{"formula": "ZnSiN2", "sg": "R3m, #160", "xc": "PBEsol", "remark": "without LO-TO splitting", "top optical phonon [cm⁻¹]": 1000}
{"formula": "LaTi2Si2N", "sg": "I4/mmm, #139", "xc": "PBEsol", "volume [Å³ per atom]": 17.0}
{"formula": "MgZnO2", "sg": "C2/m", "case": "-1% uniaxial strain along [010]", "measured": "MgZnO2 (alloy, P63mc): band gap = 4.5 eV (film)", "xc": "HSE06", "calculated smallest direct gap [eV]": 4.321}
{"formula": "In4Se3S3", "sg": "Cm", "xc": "rVV10", "calculated band gap [eV]": 0.47}